{"compound": "Bi2Pb3S6", "space_group": "#63", "method": "PBE+D3", "formation energy [eV/atom]": -0.51}
{"compound": "skutterudite cobalt triarsenide", "method": "DFT (PBE)", "volume [Å³/atom]": 17.6, "measured": "volume = 17.26 Å³/atom (diffraction)"}